We ran vdW-DF-cx on CaCl2-type CaBr2 (space group Pnnm) and found that its formation energy is -2.08 eV/atom. Measurements on it find a formation enthalpy of -675 kJ/mol (298 K).
We ran DFT (LDA) on Ti3SiC2 (space group P63/mmc) and found that its formation energy is -0.93 eV/atom.
When NaCl-type thorium(IV) carbide is calculated with r2SCAN+rVV10, the formation energy is -0.43 eV/atom. As measured, ThC (Fm-3m) has a formation enthalpy of -123.8 kJ/mol (298 K, standard enthalpy of formation).
We ran DFT-PBE on ScNi (space group Pm-3m) and found that its formation energy is -0.51 eV/atom. In the lab, it shows a formation enthalpy of -89.4 kJ/mol (powder, direct synthesis calorimetry).